First-principles data

Q: What does HSE06@PBE give for Ga8Se7S (No. 8)?
A: The theoretical direct gap Eg,dir is 1.575 eV.

Q: What does HSE06@PBE give for the (110) facet of cubic GaP (11.7 Å thick film)?
A: The theoretical direct gap Eg,dir is 2.492 eV.
Experimentally, bulk GaP (F-43m) has a smallest direct gap of 2.77 eV (298 K, spectroscopic ellipsometry).

Q: What does HSE06@PBE give for the (11-20) surface of BaCO3 (R3m) (8.1 Å film)?
A: The theoretical direct gap Eg,dir is 5.551 eV.

Task: estimate the HSE06@PBE result for the (111) facet of fluorite CdF2 (No. 225) (9.5 Å thick film).
Answer: theoretical direct gap Eg,dir 5.375 eV
Experiment gives bulk CdF2 (Fm-3m) a smallest direct gap of 8.7 eV.

Task: estimate the PBE0@PBE result for a thin (0001)-oriented layer of SiO2 (~9 Å thick).
Answer: theoretical direct gap Eg,dir 6.313 eV

Task: estimate the PBE0@PBE result for the (111) surface of Na2Te (Fm-3m) (4.1 Å film).
Answer: theoretical direct gap Eg,dir 3.731 eV

Q: What does PBE0@PBE give for BaSeO3 (No. 11)?
A: The theoretical direct gap Eg,dir is 5.955 eV.

Task: estimate the HSE06 result for ZrNCl (No. 166).
Answer: theoretical direct gap Eg,dir 3.204 eV
When it is measured, the smallest direct gap is 3.4 eV (at an unstated temperature, by optical absorption).

Q: What does PBE give for the (010) facet of CuInSeS (No. 9) (11.9 Å thick film)?
A: The theoretical direct gap Eg,dir is 0.712 eV.
When bulk CuInSeS (alloy, I-42d) is measured, the band gap is 1.2 eV.

Q: What does HSE06 give for a sheet of PtS2 (P-3m1) (2 layers)?
A: The theoretical direct gap Eg,dir is 1.946 eV.

Q: What does r²SCAN give for the (100) facet of SiGeO4 (No. 113) (4.4 Å thick film)?
A: The theoretical direct gap Eg,dir is 4.368 eV.

Q: What does PBEsol give for the (11-20) facet of K4ZnP2 (No. 166) (5.6 Å thick film)?
A: The theoretical direct gap Eg,dir is 0.601 eV.

Q: What does PBEsol give for the (001) facet of TiO2(B) (19.0 Å thick film) (remark: doubtful: the k-points may have missed a band edge, or a crossing of bands)?
A: The theoretical direct gap Eg,dir is 2.782 eV.
Measurements on bulk TiO2 (anatase, I41/amd) find a smallest direct gap of 3.5 eV.

Task: estimate the r²SCAN result for a 2D slab of MoSSe (No. 186) (1-layer).
Answer: theoretical direct gap Eg,dir 1.765 eV

Task: estimate the PBE0@PBE result for In3Ga3Se5Te (No. 8).
Answer: theoretical direct gap Eg,dir 1.833 eV

Task: estimate the HSE03 result for 2H-SnS2 (P-3m1).
Answer: theoretical direct gap Eg,dir 2.495 eV
In the lab, SnS2 (P-3m1) shows a smallest direct gap of 2.88 eV (CdI2 type, single crystal, forbidden direct transitions, optical absorption).

Q: What does GLLB-SC give for beta-ZrI2?
A: The theoretical direct gap Eg,dir is 0.572 eV.
Experimentally, it has a band gap of 0.1 eV (β (WTe2 type), approximate, electrical).

Task: estimate the PBE result for the (110) surface of zircon-type ScPO4 (I41/amd) (9.4 Å film).
Answer: theoretical direct gap Eg,dir 4.111 eV

Q: What does HSEsol give for CaTlScN2 (No. 160)?
A: The theoretical direct gap Eg,dir is 2.882 eV.

Task: estimate the r²SCAN result for the (11-20) surface of CdHgZn2S4 (P3m1) (5.9 Å film).
Answer: theoretical direct gap Eg,dir 2.406 eV

Task: estimate the LDA result for the (100) surface of MgCdF4 (Cmmm) (7.0 Å film).
Answer: theoretical direct gap Eg,dir 3.662 eV

Q: What does optB88-vdW give for the (010) facet of TlSbSn2O6 (No. 38) (8.6 Å thick film)?
A: The theoretical direct gap Eg,dir is 1.578 eV.

Q: What does optB88-vdW give for W3MoS6Se2 (No. 8)?
A: The theoretical direct gap Eg,dir is 1.448 eV.

Q: What does PBE+D3(BJ) give for WMoS4 (Pmma)?
A: The theoretical direct gap Eg,dir is 1.433 eV.
When WMoS4 (alloy, P63/mmc) is measured, the smallest direct gap is 1.92 eV (80 K, reflectance).